First-principles data

Within HSE06 hybrid DFT, Mg2HgS3 [Fdd2] is found to have a mean atomic volume of 23.7 Å^3/atom. Within HSE06 hybrid DFT, Ca20Ge9Si3O44 [P1] is found to have a mean atomic volume of 13.6 Å^3/atom. CsSb2S4 [P-1] was studied in r2SCAN+rVV10, where its mean atomic volume equals 28.2 Å^3/atom. As measured, W3CoB3 (Cmcm) has a volume of 10.24 Å³/atom (diffraction). Within r2SCAN meta-GGA, W3CoB3 [Cmcm] is found to have a mean atomic volume of 10.2 Å^3/atom.